First-principles data

r²SCAN+rVV10 predicts that the zinc blende GaP (1 1 0) surface (15.6 Å film) has an electron affinity of 4.22 eV. In experiments on it, the electron affinity is 3.74 eV ((110) face, photoemission ionisation energy less the band gap).

LDA gives a 2D slab of monoclinic S₆Sn₂Ti in C2/m (1 layer) an electron affinity of 6.09 eV.

GGA-PBEsol gives the (11-20) surface of ZnGeN2 in P3m1 (6.4 Å film) an electron affinity of 4.87 eV.

GGA-PBE predicts that the trigonal HgSe (101̄0) surface in P3₂21 (4.9 Å film) has an electron affinity of 4.39 eV.